First-principles data

crystal & system & method & theoretical E$_{gap}$ [eV] & experimental value \\
\hline
beta-tin selenide & -3% biaxial strain in the (001) plane & M06-SX & 0.62 & unstrained SnSe (orthorhombic layered, Pnma): band gap = 0.98 eV (80 K, optical absorption) \\